First-principles data

crystal & space group & system & theory & result & experiment \\
\hline
monoclinic VClF$_2$ & Cc & - & r2SCAN+U & bulk elastic modulus 51 GPa & - \\
monoclinic CuCrF$_5$ & C2/c & - & r2SCAN & density ρ 4.15 g/cm3; cohesive energy E$_c$ 4.22 eV/atom & - \\
tetragonal Tl$_2$HgSnSe$_4$ & I$\bar{4}$2m & - & HSE06+D3 & calculated bandgap energy 0.96 eV & band gap 1.26 eV \\
triclinic Pr$_4$Mn$_3$GeO$_{12}$ & P$\bar{1}$ & transition: Curie & r2SCAN+U linear response & mean-field Curie temperature from linear-response theory 584 K; linear-response Curie–Weiss temperature Θ$_{CW}$ 443 K; magnon band width W$_{mag}$ (linear-response method) 161 meV; spin wave stiffness coefficient calculated by the linear-response method 153 meV Å² & - \\
cubic Ra$_2$AuAs & Fm$\bar{3}$m & - & r2SCAN & mean atomic volume 34.4 Å3/atom & - \\
IrSiP & Pmn21 & - & r2SCAN & mean atomic volume 15.2 Å3/atom & - \\
scheelite-type NaReO$_4$ & - & - & a fit to the RPA's screening (on r2SCAN's bands) & inverse range of the dielectric screening 1.36 Å⁻¹ & - \\
tetragonal YbBi$_2$O$_4$I & P4/mmm & - & r2SCAN & density ρ 8.90 g/cm3; formation energy with respect to competing phases -45 meV per atom; cohesive energy E$_c$ 4.35 eV/atom & - \\
trigonal PdPt$_2$S$_6$ & P$\bar{3}$1m & - & HSE06 & calculated bandgap energy 0.64 eV & - \\
monoclinic LaThAl$_2$ & P2$_1$/m & - & r2SCAN & mean atomic volume 28.3 Å3/atom & - \\
NbFeGe & Pnma & - & r2SCAN & magnetization M 0.00 Bohr magnetons per atom & - \\
orthorhombic Ca$_2$Pd$_2$Ge & Fdd2 & - & r2SCAN & density ρ 5.68 g/cm3; formation energy with respect to competing phases -17 meV per atom; cohesive energy E$_c$ 4.07 eV/atom; DOS at E$_F$ 0.22 per eV per atom & - \\